Calculated properties

Ag$_2$HgS$_2$ (P2$_1$/c) | r2SCAN+rVV10 | calculated band gap 0.66 eV
MgWTeO6 (P21212) | PBE | magnetization M 0.00 Bohr magnetons per atom
Pb$_2$MgTeO$_6$ (R3) | r2SCAN | calculated band gap 3.19 eV
barium metatantalate (Amm2) | r2SCAN | volumetric mass density 7.47 g/cm3 | energy above the lowest-energy combination of other phases 26 meV/atom | energy of cohesion 7.15 eV atom⁻¹ [observed: BaTa2O6 (hexagonal, P6/mmm): density = 7.65 g/cm³ (experimental density)]
Zr2FeAl3 (R-3m) | PBE | calculated band gap 0.00 eV
ScCrCo$_6$C (F-43m) | PBE | ΔE$_f$ -0.10 eV atom⁻¹
HoSbTe (P4/nmm) | PBE | volume 28.1 Å^3/atom
Rb$_3$AuS (P6$_3$/mmc) | HSE06 | calculated band gap 2.62 eV
TaFeB$_3$ (Cmcm) | r2SCAN | bulk modulus 269 GPa
KSn$_3$As$_3$ (Pnma) | r2SCAN+rVV10 | volume 29.0 Å^3/atom
Mg$_4$(CN$_2$)N$_2$ (R-3m) | r2SCAN | ΔE$_f$ -0.76 eV atom⁻¹
copper(II) metasilicate (Pmma) | r2SCAN+rVV10 | calculated direct band gap 2.10 eV [observed: CuSiO3 (dehydrated dioptase, R-3): band gap = 3.52 eV (powder, 300 K, UV-VIS reflectance)]